Formula, Symmetry, Case, observed, Method, Remark, Phonon-limited resistivity at 300 K [μΩ cm]
Cu3Au-type ZrIr₃, -, -, -, GGA-PBEsol, -, 10
rock salt ScS, "Fm3̄m, No. 225", +0.75% [110] uniaxial strain, unstrained ScS (Fm-3m): resistivity = 20 μΩ cm (300 K), GGA-PBEsol, -, 28
fluorite-type AuIn₂, -, at a pressure of 2 GPa, AuIn2 (Fm-3m) at ambient pressure: resistivity = 6.3 μΩ cm (273 K), r²SCAN, -, 7
hexagonal close-packed Sr, -, -, "Sr (fcc, Fm-3m): resistivity = 13.5 μΩ cm (300 K)", r²SCAN, -, 12
hexagonal TaNbC₂, "P6̄m2, No. 187", -, -, GGA-PBEsol, doubtful, 79
Mo, -, -, resistivity = 5 μΩ cm, GGA-PBEsol, doubtful, 5
trigonal Zr₂HfC₃, "P3̄m1, No. 164", -, -, GGA-PBEsol, -, 16
Pd, -, at a pressure of 2 GPa, Pd (Fm-3m) at ambient pressure: resistivity = 10.8 μΩ cm (293 K), GGA-PBEsol, -, 8
W3Nb2, I4/mmm, -, -, GGA-PBEsol, -, 5
trigonal IrCuAl, "P3m1, No. 156", -, -, r²SCAN, -, 17
CsCl-type CoAl, -, -, resistivity = 14 μΩ cm (295 K), r²SCAN, -, 3
rock salt LaS, "Fm3̄m, No. 225", at a pressure of 2 GPa, "LaS (NaCl type, Fm-3m) at ambient pressure: resistivity = 30 μΩ cm", GGA-PBEsol, -, 13
δ-AuSn, "P6₃/mmc, No. 194", -, resistivity = 8 μΩ cm (298 K), GGA-PBEsol, -, 11
Cu, Fm-3m, -0.75% biaxial strain in the (001) plane, "unstrained Cu (fcc, Fm-3m): resistivity = 1.7 μΩ cm (293 K)", r²SCAN, -, 2
tetragonal W₂RhAl₅, "P4/mmm, No. 123", -, -, GGA-PBEsol, -, 61
tetragonal HfTiN₂, "P4/mmm, No. 123", 1/1 SL, -, r²SCAN, -, 24
AlCu, R-3m, -, AlCu (body-centered orthorhombic): resistivity = 11.4 μΩ cm, GGA-PBEsol, -, 5
D022 TaAl₃, -, -, resistivity = 141.9 μΩ cm, r²SCAN, doubtful, 23
Ni3Sn-type MoRh₃, -, -, -, GGA-PBEsol, -, 18
VN, P-62m, -, "VN (Fm-3m): resistivity = 85 μΩ cm (295 K, handbook value)", GGA-PBEsol, -, 19
rock salt TaC, "Fm3̄m, No. 225", (001)-plane biaxial strain: +0.8%, "unstrained TaC (cubic (A1), Fm-3m): resistivity = 25 μΩ cm", GGA-PBEsol, -, 16
hexagonal Os, "P6₃/mmc, No. 194", +0.75% [0001]/[11̄00] shear strain, "unstrained Os (P63/mmc): resistivity = 9.09 μΩ cm (273 K, electrical conductivity)", GGA-PBEsol, -, 7
orthorhombic AlCu₃, "Pmmm, No. 47", -, -, GGA-PBEsol, -, 4
Cu3Au-type Pt₃In, -, -, -, GGA-PBEsol, -, 20
rock-salt TiN, Fm-3m, -, resistivity = 22 μΩ cm (NaCl type), GGA-PBEsol, -, 14
fluorite-type LaH2, Fm-3m, -0.5% biaxial strain in the (001) plane, unstrained LaH2 (Fm-3m): resistivity = 30 μΩ cm (295 K), r²SCAN, -, 21
hcp Hf, -, (0001)-plane biaxial strain: +1%, "unstrained Hf (hcp, P63/mmc): resistivity = 35.1 μΩ cm (298 K)", GGA-PBEsol, -, 30
tetragonal NbW, "P4/nmm, No. 129", 2/2 SL, -, GGA-PBEsol, -, 5
CuAl2, Fm-3m, on the lattice of AuAl2, "unstrained CuAl2 (body-centered tetragonal, I4/mcm): resistivity = 8 μΩ cm", GGA-PBEsol, -, 6
trigonal TiWC, "P3m1, No. 156", -, -, GGA-PBEsol, doubtful, 67
rock-salt SnAs, Fm-3m, -, resistivity = 50 μΩ cm (298 K), GGA-PBEsol, -, 7
beta-MoB, Cmcm, -, resistivity = 24 μΩ cm (β), GGA-PBEsol, -, 12